Simulation summary

CdZn3Se3Te (R3m) | PET-OMAD-S (machine-learned potential) | formation energy: -0.56 eV per atom
CaPdMnGe2 (I-4m2) | SevenNet-0 (machine-learned potential) | formation energy: -0.52 eV per atom
NiTi (I4/mmm) | BEEF-vdW (remark: doubtful: it includes the strain energy of another functional's geometry) | formation energy: -0.34 eV per atom; vs experiment: NiTi (Pm-3m): formation enthalpy -62.19 kJ/mol, or -0.3223 eV/atom (solution calorimetry in liquid Al)
Sn2Ge3STe4 (Cm) | DFT (PBEsol) | formation energy: -0.17 eV per atom
VRu3Te6 (R-3) | BEEF-vdW | formation energy: -0.18 eV per atom
ScAl2Si2 (P-3m1) | DFT (PBEsol) | formation energy: -0.32 eV per atom
CsO3Cl (R3m) | r2SCAN+rVV10 (remark: doubtful: it includes the strain energy of another functional's geometry) | formation energy: -0.92 eV per atom; vs experiment: formation enthalpy -98.4 kcal/mol, or -0.853 eV/atom (298 K)
YSc2S3 (P-3m1) | r2SCAN+SOC (remark: doubtful: it includes the strain energy of another functional's geometry) | formation energy: -2.19 eV per atom
ZrUS2Se2 (Pmn2_1) | DFT (PBEsol) | formation energy: -1.33 eV per atom
Y4PdZn2Al (R-3m) | PET-OMat-S (machine-learned potential) | formation energy: -0.52 eV per atom
K5LiAs2 (R-3m) | WC | formation energy: -0.46 eV per atom
TaMo7 (R-3m) | DFT (r2SCAN) | formation energy: -0.07 eV per atom